Simulation summary

With DFT-HSE06, we obtain for B$_5$N$_2$P$_2$As in I$\bar{4}$m2 (uniaxially strained by -3% along [001], zero transverse strain) a calculated minimum vertical band gap of 0.909 eV, an energy relative to the unstrained structure of 12.80 meV atom⁻¹ and a uniaxial normal stress (compression negative) of -14.35 GPa.
Calculations on Ga$_5$AlP$_4$Bi$_2$ in Pmm2 (in the Ga$_5$AlP$_4$Sb$_2$ lattice) with DFT-HSE06 yield a calculated minimum vertical band gap of 0.484 eV.
With TM, we obtain for ordered Mg$_{0.5}$Cd$_{0.5}$Se in P$\bar{4}$m2 (biaxial ε$_∥$ = -2.4%, (001) plane) a calculated minimum vertical band gap of 1.737 eV.
Calculations on NaNbO3 in P4mm with M06-SX yield a calculated minimum vertical band gap of 4.717 eV and a median optical transition energy E$_{med}$ of 8.180 eV. Measurements on NaNbO3 (Pbcm) find a smallest direct gap of 4.45 eV (295 K, spectroscopic ellipsometry).
With vdW-DF-cx, we obtain for Tl2Pb2S3 in C2/m (+1% biaxial strain in the (001) plane) a calculated minimum vertical band gap of 0.848 eV.
Calculations on NaHClBr in Cm with DFT-HSE06 yield a calculated minimum vertical band gap of 5.759 eV.
With DD-RSH-CAM, we obtain for Mg2HgZnSe4 in P-4m2 a calculated minimum vertical band gap of 2.539 eV.
With BLYP, we obtain for ZnZrPbO$_5$ in P$\bar{1}$ a calculated minimum vertical band gap of 1.323 eV.